{"compound": "NbLiN2", "space_group": "P-3m1", "method": "r²SCAN", "net spin moment [μB/atom]": 0.00}
{"compound": "ScNiGa", "space_group": "Imm2", "system": "no spin", "method": "GGA-PBE", "enthalpy of formation [eV atom⁻¹]": -0.61}
{"compound": "Mo2ScTlO8", "space_group": "P-3m1", "method": "r2SCANh", "calculated minimum direct band gap [eV]": 4.80, "volumetric mass density [g/cm^3]": 4.36, "energy above the convex hull of competing phases [meV/atom]": 6}
{"compound": "KRbSiF6", "space_group": "P4/nmm", "method": "DD-r2SCANH with spin-orbit coupling", "difference between the lowest direct and fundamental band gaps (E_dir − E_g) in DD-r2SCANH [eV]": 0.00}
{"compound": "manganese(II) sulfate (MnSO4)", "space_group": "Cc", "method": "GGA-PBE", "net spin moment [μB/atom]": 0.00}
{"compound": "CaPtC2N2", "space_group": "Immm", "method": "r²SCAN", "volumetric mass density [g/cm^3]": 4.67, "energy above the convex hull of competing phases [meV/atom]": 237, "cohesive energy per atom [eV atom⁻¹]": 5.87}
{"compound": "monoclinic fergusonite lutetium niobate", "method": "HSE06 with spin-orbit coupling", "ΔE_g (smallest vertical gap minus band gap, HSE06 with SOC) [eV]": 0.11, "HSE06 energy gap without minus with spin-orbit interaction [eV]": 0.00}
{"compound": "Ga6MnSc2", "space_group": "Fm-3m", "method": "r²SCAN", "enthalpy of formation [eV atom⁻¹]": -0.45}
{"compound": "NbCsB2O6", "space_group": "Pmn21", "method": "r2SCAN+rVV10", "enthalpy of formation [eV atom⁻¹]": -2.75}
{"compound": "manganese selenite (MnSeO3)", "space_group": "Pnma", "method": "r2SCAN+U", "net spin moment [μB/atom]": 0.00}
{"compound": "NiK3O2", "space_group": "I4/mmm", "method": "r²SCAN", "average volume per atom [Å³/atom]": 21.1, "measured": "NiK3O2 (P41212): volume 21.34 Å³/atom (diffraction)"}
{"compound": "BaAg2SiTe4", "space_group": "I-42m", "method": "HSE", "calculated band-gap energy [eV]": 0.79}
{"compound": "Mo2BaO4", "space_group": "P-1", "method": "r2SCAN+U", "enthalpy of formation [eV atom⁻¹]": -2.29}
{"compound": "Mg3Sr3Sb4", "space_group": "I-43d", "method": "r²SCAN", "enthalpy of formation [eV atom⁻¹]": -0.76}
{"compound": "MnLaSiN", "space_group": "P4/nmm", "method": "r²SCAN", "largest atomic magnetic moment [μB]": 2.80, "magnetization [T]": 0.00, "magnitude of the spin polarisation P at the Fermi energy [%]": 0.0, "ferromagnetic stabilization energy relative to the lowest competing magnetic order [meV per magnetic atom]": -92}
{"compound": "silicon (Si)", "space_group": "P6222", "method": "r²SCAN", "enthalpy of formation [eV atom⁻¹]": 0.25}
{"compound": "ScTeI", "space_group": "P3m1", "method": "r2SCAN+rVV10", "calculated band-gap energy [eV]": 1.56}
{"compound": "NiNaBO3", "space_group": "P213", "method": "r2SCAN+U", "largest atomic magnetic moment [μB]": 1.68, "magnetization [T]": 0.00, "ferromagnetic stabilization energy relative to the lowest competing magnetic order [meV per magnetic atom]": -46}
{"compound": "HfCrRbF7", "space_group": "Amm2", "method": "r2SCAN+U", "average volume per atom [Å³/atom]": 15.3}
{"compound": "yttrium hydroxide (Y(OH)3)", "space_group": "P21", "method": "r²SCAN", "volumetric mass density [g/cm^3]": 3.80, "energy above the convex hull of competing phases [meV/atom]": 29, "cohesive energy per atom [eV atom⁻¹]": 4.88, "measured": "Y(OH)3 (hexagonal, P63/m): density 3.81 g/cm³"}
{"compound": "Li2FeO2", "space_group": "Immm", "method": "r²SCAN", "volumetric mass density [g/cm^3]": 3.33, "energy above the convex hull of competing phases [meV/atom]": 58, "cohesive energy per atom [eV atom⁻¹]": 4.47}
{"compound": "La3PI2", "space_group": "P3m1", "method": "r2SCAN+rVV10", "volumetric mass density [g/cm^3]": 5.32, "energy above the convex hull of competing phases [meV/atom]": 134, "cohesive energy per atom [eV atom⁻¹]": 4.62, "DOS at E_F [per eV per atom]": 0.42}
{"compound": "double perovskite Ca2NaIO6", "method": "r²SCAN", "net spin moment [μB/atom]": 0.00}
{"compound": "IrNiEu", "space_group": "Imma", "method": "r²SCAN", "average volume per atom [Å³/atom]": 17.1}
{"compound": "Pb2Pd3S2", "space_group": "Cmcm", "method": "r²SCAN", "calculated band-gap energy [eV]": 0.00}
{"compound": "TbRbS2", "space_group": "R-3m", "method": "HSE", "remark": "4f levels left out", "calculated minimum direct band gap [eV]": 3.79}
{"compound": "Sn5Ni2K5As6", "space_group": "P3m1", "method": "r²SCAN", "net spin moment [μB/atom]": 0.00}
{"compound": "BaIn2Te4", "space_group": "I422", "method": "r²SCAN", "modulus of rigidity (G) [GPa]": 14, "modulus of elasticity in tension [GPa]": 34}
{"compound": "LuC8", "space_group": "P6/mmm", "method": "r²SCAN", "net spin moment [μB/atom]": 0.00}
{"compound": "CaSrAt4", "space_group": "P2/m", "method": "r2SCAN+rVV10", "enthalpy of formation [eV atom⁻¹]": -1.57}
{"compound": "PaRbSe3", "space_group": "I4/mcm", "method": "HSE", "calculated band-gap energy [eV]": 1.66}
{"compound": "VFeMnO4", "space_group": "Imma", "method": "r²SCAN", "largest atomic magnetic moment [μB]": 3.83, "magnetization [T]": 0.31, "magnitude of the spin polarisation P at the Fermi energy [%]": 100, "ferromagnetic stabilization energy relative to the lowest competing magnetic order [meV per magnetic atom]": -238}